First-principles data

Ta5B6 (Cmmm) / PBEsol / K0 308 GPa
Pd4SnAs (Pnma) / r2SCAN / K0 145 GPa
TaN (P63/mmc) / r2SCAN / K0 348 GPa [experiment: TaN (phase not stated): bulk modulus = 288 GPa]
Zr2TaTe6 (C2/m) / r2SCAN / K0 21 GPa
Be2GeSiP4 (I-4) / r2SCAN / K0 95 GPa
MgNiAl4 (Pmma) / r2SCAN / K0 93 GPa
Mn5Rh6Al (Cmmm) / r2SCAN / K0 182 GPa
HfTa3Ga2 (P4/mmm) / r2SCAN / K0 167 GPa
MgPdSn (F-43m) / r2SCAN / K0 87 GPa
Ho2Au2In (P4/mbm) / r2SCAN / K0 93 GPa
Ti10Si3As3 (P-62m) / r2SCAN / K0 142 GPa
LiTi2O4 (P-1) / r2SCAN+U / K0 93 GPa
BaPbOTe (Pnma) / r2SCAN+rVV10 / K0 35 GPa
Ca2Pd2Sn (C2/c) / r2SCAN / K0 66 GPa
Y4IrTe3 (Cmmm) / r2SCAN+rVV10 / K0 64 GPa
TlLa(CO3)2 (C2/c) / r2SCAN+rVV10 / K0 57 GPa
Cu2ZnSnTeSe3 (Cm) / r2SCAN+rVV10 / K0 64 GPa
Pd9ZnSb2 (P4/mmm) / PBEsol / K0 179 GPa
claudetite (As2O3) (P21/c) / r2SCAN+rVV10 / K0 22 GPa [experiment: bulk modulus = 21 GPa (synchrotron powder diffraction in helium to 30 GPa)]
PdCu2Zn5 (I4/mmm) / r2SCAN / K0 133 GPa
Ru2IrO6 (P321) / r2SCAN / K0 250 GPa
LaCu2Ga2 (I4/mmm) / r2SCAN+rVV10 / K0 96 GPa
NaLaTiO4 (P4/nmm), no spin / r2SCAN / K0 123 GPa
GeSe3 (P21/m) / r2SCAN+rVV10 / K0 24 GPa [experiment: GeSe3 (amorphous): bulk modulus = 13.69 GPa (derived from Young's modulus and Poisson's ratio)]
CsAlS3 (P21/c) / r2SCAN+rVV10 / K0 17 GPa
CaTi5O11 (Pnma) / r2SCAN / K0 178 GPa
hexagonal C40 titanium disilicide / r2SCAN / K0 151 GPa [experiment: TiSi2 (Fddd): bulk modulus = 148.9 GPa (single crystal, Hill average of Nakamura's measured elastic constants)]
Nd3AgSiS7 (P63) / r2SCAN+rVV10 / K0 75 GPa
Pt5TlAs (P4/mmm) / r2SCAN / K0 201 GPa
SrMg3In2 (P6/mmm) / r2SCAN+rVV10 / K0 39 GPa
FePd6Au (P4/mmm) / r2SCAN / K0 180 GPa
CuAu-ordered InGaSb2 / r2SCAN+rVV10 / K0 50 GPa